Calculated properties

formula; symmetry; case; lab value; theory; remark; result
orthorhombic ZrWS2; No. 25; -; -; RPBE; doubtful: it includes the strain energy of another functional's geometry; ΔEf -0.60 eV atom⁻¹
nickel (Ni); -; -; saturation moment per atom 0.606 μB (extrapolated to 0 K); DFT-PBE; -; magnetization M 0.66 μB/atom
Ge2N2O; Cmc21; -; volume 13.68 Å³/atom (diffraction); DFT-PBE; -; mean atomic volume 14.3 Å³ per atom
trigonal SnSeTe; No. 156; -; -; PBE+D3(BJ); -; ΔEf -0.21 eV atom⁻¹
InAs; P63mc; on the lattice of InP; unstrained InAs (F-43m): hole mass 0.406 m_e (300 K, density-of-states); DFT (LDA); doubtful: the gap is so narrow that the bands may be inverted; harmonic average of the effective mass of holes over crystal directions 0.047 m_e
tetragonal BSbO4; No. 82; -; -; DFT (LDA); without LO-TO splitting; highest Γ-point phonon frequency 944 cm⁻¹
2H-plumbous iodide; -; -; band gap 2.55 eV (a direct gap, at about 4 K, from the exciton series); GW (G0W0@PBE); -; theoretical band gap 3.07 eV
trigonal ordered MoS0.75Se1.25; No. 156; P3m1 order with 25% unlike pairs; -; PBE+D3(BJ); -; relative energy taking the P3m1 atomic ordering with 15% unlike-species pairs as zero 1.176 meV per atom
rocksalt lithium hydride; -; -0.8% uniaxial strain along [111]; -; GW (G0W0@LDA); -; theoretical lowest direct bandgap 4.622 eV
rhombohedral ordered AlAs0.8Sb0.2; No. 160; -; -; DFT-PBE; -; ΔEf -0.40 eV atom⁻¹
hexagonal LaKO2; No. 194; -; -; SCAN; -; electron band mass 0.58 m_e
SiGe; P-6m2; at 1 GPa; Si0.5Ge0.5 (alloy, amorphous): optical gap 1.43 eV (film, hydrogenated a-Si,Ge:H, about 50 at.% Ge, magnetron sputtered, Tauc plot); DFT-HSE06; -; theoretical band gap 0.73 eV